Computed values

formula, space group, theory, MLIP atomic volume at room temperature with phonon contributions [Å^3/atom], experimental value
trigonal LiZnScN2, "P3m1, #156", "a learned potential, at 300 K with vibrations, on a structure that the potential relaxed and DFT didn't", 10.34, -
tetragonal MgAu, "I4_1/amd, #141", "a learned potential, at 300 K with vibrations, on a structure that the potential relaxed and DFT didn't", 17.37, MgAu (Pm-3m): volume 17.48 Å³/atom (diffraction)
YAlO3, Pnma, "a learned potential, at 300 K with vibrations, on a structure that the potential relaxed and DFT didn't", 10.18, YAlO3 (P63/mmc): volume 12.34 Å³/atom (diffraction)